First-principles data

Experimentally, Na2Zn3(SeO3)4 (C2/c) has a volume of 14.16 Å³/atom (293 K, diffraction). Na2Zn3(SeO3)4 (space group C2/c) was studied in HSEsol, where its cell volume per atom equals 14.0 Å3/atom. cubic boron antimonide was studied in B3LYP, where its cell volume per atom equals 18.5 Å3/atom. Experimentally, RuS2 (Pa-3) has a volume of 14.72 Å³/atom (diffraction). Within r2SCAN meta-GGA, pyrite-type ruthenium(IV) sulfide (space group Pa-3) is found to have a cell volume per atom of 14.9 Å3/atom. Measurements on La3CuO2S3 (Pnma) find a volume of 19.20 Å³/atom (diffraction). Within AM05, La3CuO2S3 (space group Pnma) is found to have a cell volume per atom of 18.6 Å3/atom. In the lab, PbB4O7 (Pmn21) shows a volume of 8.58 Å³/atom (293 K, diffraction). lead tetraborate (space group Pmn21) was studied in B3LYP, where its cell volume per atom equals 8.8 Å3/atom. Within r2SCAN meta-GGA, D022 vanadium trialuminide is found to have a cell volume per atom of 14.4 Å3/atom. As measured, ZrI3 (P63/mcm) has a volume of 37.78 Å³/atom (diffraction). zirconium(III) iodide (space group Pmmn) was studied in DFT (PBE), where its cell volume per atom equals 48.3 Å3/atom. Sc5Ga3 (space group P63/mcm) was studied in MACE-MPA-0 (a learned potential that was trained on PBE), at its own relaxed structure and not DFT's, where its cell volume per atom equals 21.3 Å3/atom. Experiment gives PrNi5 (P6/mmm) a volume of 14.12 Å³/atom (diffraction). PrNi5 (space group P6/mmm) was studied in OFR2, where its cell volume per atom equals 13.6 Å3/atom. In experiments on IrAs3 (Im-3), the volume is 18.97 Å³/atom (diffraction). Within r2SCAN+rVV10, iridium triarsenide (space group Im-3) is found to have a cell volume per atom of 19.1 Å3/atom. In the lab, CsI (Pm-3m) shows a volume of 47.62 Å³/atom (diffraction). CsCl-type CsI (space group Pm-3m) was studied in r2SCAN meta-GGA, where its cell volume per atom equals 49.0 Å3/atom. Experimentally, CaNb2O6 (Pbcn) has a volume of 12.41 Å³/atom (diffraction). CaNb2O6 (space group Pbcn) was studied in BLYP, where its cell volume per atom equals 13.5 Å3/atom.